Computed values

| Compound | Space group | Functional | Remark | Computed band-gap energy [eV] | lab value |
|---|---|---|---|---|---|
| NaCu15Al16Se24S8 | P1 | B3LYP | - | 2.67 | - |
| Al8SbAs7 | F-43m | HSE | - | 1.65 | - |
| tetragonal ordered MgGa1.75Al0.25SnN4 | I-4, No. 82 | r2SCANh | - | 2.49 | - |
| orthorhombic Rh5BaP2 | Immm, No. 71 | r²SCAN | - | 0.00 | - |
| cubic SnW | P213, No. 198 | HSE | - | 0.00 | - |
| monoclinic SnNa2Se3 | P21/c, No. 14 | HSE | - | 2.33 | - |
| GeAs4S8 | F-43m | r2SCAN+rVV10 | - | 1.02 | - |
| orthorhombic NiHg11Mg4S16 | Fmm2, No. 42 | r2SCAN+rVV10 | - | 0.76 | - |
| tetragonal Bi3O2Te3 | I4/mmm, No. 139 | HSE | - | 0.24 | - |
| tetragonal scheelite VBiO4 | - | HSE | - | 3.41 | - |
| Pt3Bi2S2 | I213 | HSE | - | 0.00 | - |
| triclinic Al24CoB7N32 | P1, No. 1 | PBE0 | - | 2.76 | - |
| Ba15CdZr4Ti12O48 | Cm | HSE | - | 4.15 | - |
| orthorhombic CrNdB4 | Pbam, No. 55 | r2SCAN+rVV10 | 4f levels left out | 0.00 | - |
| SrAg2SiS4 | I222 | evGW0 | - | 2.07 | SrAg2SiS4 (tetragonal Ag2BaGeS4 type, I-42m): band gap = 2.08 eV (powder, diffuse reflectance) |
| triclinic Bi16ZrO40S7 | P1, No. 1 | HSE | - | 3.57 | - |
| orthorhombic Na2SiO3 | Cmc21, No. 36 | HSE | - | 5.81 | - |
| OsBe4Cd3Sn8P16 | I-4 | HSE | - | 0.00 | - |
| orthorhombic perovskite ZnGeO3 | - | evGW0 | - | 4.75 | - |
| quaternary Heusler SnRhCoMn | F-43m, No. 216 | r²SCAN | - | 0.00 | - |
| monoclinic ZnIO4H | Cc, No. 9 | HSE | - | 4.97 | - |
| triclinic ordered Ag2Hf0.75Zr0.25P2O8 | P-1, No. 2 | r2SCANh | - | 4.35 | - |
| monoclinic BiHo5Te5 | C2/m, No. 12 | HSE | 4f levels left out | 0.00 | - |
| W2NCl9 | P21/c | G0W0 with spin-orbit coupling | - | 2.93 | - |